Computed values

Crystal & Space group & experimental value & Functional & Magnetization M [μB per atom] \\
\hline
Y3InGe2 & #62 & - & DFT-r2SCAN & 0.07 \\
Cs2KPa3S8 & #8 & - & r2SCAN+rVV10 & 0.14 \\
Fe3Ge & #59 & Fe3Ge (P63/mmc): net moment 1.64 μB/atom (give or take 0.09, at 5 K, by vibrating-sample magnetometry, on a polycrystal) & DFT-r2SCAN & 1.96 \\
Ni2Fe3Sb(PO4)6 & R3 & - & r2SCAN+U & 0.03 \\
CsIn2PuI6 & #1 & - & r2SCAN+U & 0.50 \\
Ti2Ta6V & #12 & - & DFT-r2SCAN & 0.00 \\
Fe3NiSi & P213 & - & DFT-r2SCAN & 1.73 \\
RbTcHCl6 & #1 & - & r2SCAN+rVV10 & 0.00 \\
VRuGe & #164 & - & DFT-r2SCAN & 0.18 \\
MnRhPtGa & #119 & - & DFT-r2SCAN & 0.00 \\
TlPu2F8 & #12 & - & r2SCAN+U & 0.82 \\
Y6CoI10 & P-1 & - & r2SCAN+rVV10 & 0.06 \\
La2MgGa & P4/mmm & - & DFT-r2SCAN & 0.04 \\
Sr7Mn4O15 & #14 & - & r2SCAN+U & 0.00 \\
Cr5Ta3N4 & #99 & - & DFT-r2SCAN & 0.13 \\
La5AuZn4 & #123 & - & DFT-r2SCAN & 0.00 \\